DFT results

- alpha-TiO (C2/m), (010) surface, 6.1 Å film: MACE-MPA-0 (machine-learned potential) surface energy 0.99 J/m²
- (11-20)-oriented Al₂GaPAs₂ surface (No. 156), 4.0 Å slab: r²SCAN+D3(BJ) ionization potential 5.87 eV
- ordered InSe₀.₅S₀.₅ (No. 160), point defect Te(Se), 1 in every 7 substituted: PBE+D3(BJ) lattice constant a 3.980 Å, lattice constant c 24.68 Å, mean distance from the doped site to its 3 nearest neighbours 2.805 Å, change in volume per atom 1.652 %
- Ga₆N₅P (No. 156), point defect C(N) (site 2 of 5), 1 in every 15 substituted: DFT-PBEsol substitution energy 1.84 eV
- (0001)-oriented beta-Si₃N₄ surface, 4.4 Å slab: DFT (LDA) ionization potential 6.10 eV
- InLiBr₂I₂ (No. 10), two-dimensional structure, 1-layer slab: PBE+D3(BJ) ionization potential 6.68 eV
- (1 0 1)-oriented CuAl2-type Fe₂B surface, 6.4 Å slab: DFT-PBEsol density of states within about 0.2 eV of the Fermi level 0.807 states/eV per atom, spin polarisation near the Fermi level -35.47 %, largest spin moment on one atom 2.390 μB
- double perovskite Sr2AlTaO6 (Fm-3m), neutral Al-on-Ta antisite, 40-atom cell, from the pure elements: DFT-PBEsol formation energy 4.82 eV
- LiBiSeTe (Pmn21), (100) surface, 4.4 Å film: DFT (LDA) calculated smallest direct gap 1.169 eV
- (1 1 0)-oriented B2 CoSi surface, 11.7 Å slab: DFT-PBEsol calculated band gap 0.00 eV
- TaHfSi₂ (No. 166), point defect Siᵢ⁰, 28-atom simulation cell, with respect to the elemental phases: DFT (LDA) (remark: doubtful: it includes the strain energy of another functional's geometry) formation energy 1.13 eV
- ordered Sn₀.₅Ge₀.₅Se (No. 26): rev-vdW-DF2 mean electron effective mass 0.25 electron masses
- (1 1 0)-oriented B3 MgSe surface, 4.2 Å slab: HSE06@PBE calculated smallest direct gap 4.019 eV [experimental value: bulk MgSe (zincblende, F-43m): band gap = 4.0 eV]
- Ge₂SiN₄ (No. 122), point defect In(Ge), 1 in every 8 substituted: hybrid DFT (HSE06) calculated widest gap near the Fermi level 3.127 eV, calculated gap between filled and empty levels 0.000 eV, net spin moment of the cell 1 μB, largest spin moment on one atom 0.190 μB
- (0001)-oriented trigonal Te surface (No. 152), 9.9 Å slab: SCAN work function 4.45 eV [experimental value: Te (A8, P3121): work function = 4.73 eV (thermionic)]
- NiFeI₄, point defect Te(I) (next to 3 Ni) in a sheet, 4.17% Te doping: DFT-PBEsol height between the outermost atoms 3.868 Å, mean distance from the doped site to its 3 nearest neighbours 2.548 Å, change in area per atom -2.547 %
- NbFeSb (F-43m), Zr substituting for Nb, 25% Zr: DFT-PBE (remark: doubtful: the moment doesn't fit the electron count, so bands are partly filled on this k-mesh) net spin moment of the cell 0.841 μB, largest spin moment on one atom 0.275 μB
- Ga₃AlAs₂Bi₂ (No. 156), point defect Ga(Al)⁰, 32-atom simulation cell, with respect to the elemental phases: PBEsol+D3 (remark: doubtful: it includes the strain energy of another functional's geometry) formation energy 0.15 eV
- ordered AlAs₀.₇₅P₀.₂₅ (No. 215): GW (G₀W₀@PBE) calculated band gap 1.89 eV
- (0 1 0)-oriented Ta₂O₅ surface (No. 59), 13.1 Å slab: revTPSS ionization potential 5.61 eV
- (11-20)-oriented Li₄PCl surface (No. 166), 8.4 Å slab: DFT-PBEsol electron affinity 2.63 eV
- (11-20)-oriented ordered Cd₀.₅Zn₀.₅O surface (No. 160), 5.0 Å slab: DFT-PBEsol mean distance to the nearest neighbour 1.947 Å, distance between the film's outermost nuclei 3.626 Å, shortest distance between two atoms 1.852 Å
- LiSr (No. 221): DFT-PBEsol density 2.135 g/cm³, mean distance to the nearest neighbour 3.628 Å, mean distance from Sr to its 8 nearest neighbours 3.628 Å, mean distance from Li to its 8 nearest neighbours 3.628 Å
- GaAlIn₂Te₄ (No. 156): PBE+D3(BJ) volume 32.4 Å³ per atom
- Bi2Sb2Se3Te3 (Cm), sheet, 1 layer: PBE+D3 (remark: doubtful) hole mass (harmonic mean over directions) 0.602 m_e
- WMoRu6 (P-6m2), Ag substituting for Ru (site 1 of 2), 16.7% Ag: DFT (r2SCAN) lattice constant a 5.517 Å, lattice constant c 4.379 Å, mean distance from the doped site to its 12 nearest neighbours 2.742 Å, change in volume per atom 2.210 %
- ordered Sn₀.₅Ge₀.₅C (No. 156), point defect Al(Ge) (site 2 of 2), 1 in every 8 substituted: vdW-DF-cx (remark: doubtful: it includes the strain energy of another functional's geometry) substitution energy -0.34 eV
- La₅LiSi₄ (No. 38): DFT-PBEsol density of states within about 0.4 eV of the Fermi level 0.814 states/eV per atom
- (0 1 0)-oriented ordered Hf₀.₅Zr₀.₅O₂ surface (No. 59), 8.9 Å slab: DFT (r2SCAN) ionization potential 5.30 eV
- tetragonal Al₃Zr, point defect W(Zr), 25% W doping: DFT-PBEsol density of states within about 0.4 eV of the Fermi level 0.353 states/eV per atom
- Ba (No. 229): DFT-PBEsol (remark: doubtful) volume 58.1 Å³ per atom [experimental value: volume = 63.44 Å³/atom (300 K, diffraction)]
- (1 1 0)-oriented ZnBeO₂ surface (No. 122), 9.0 Å slab: SCAN calculated smallest direct gap 3.370 eV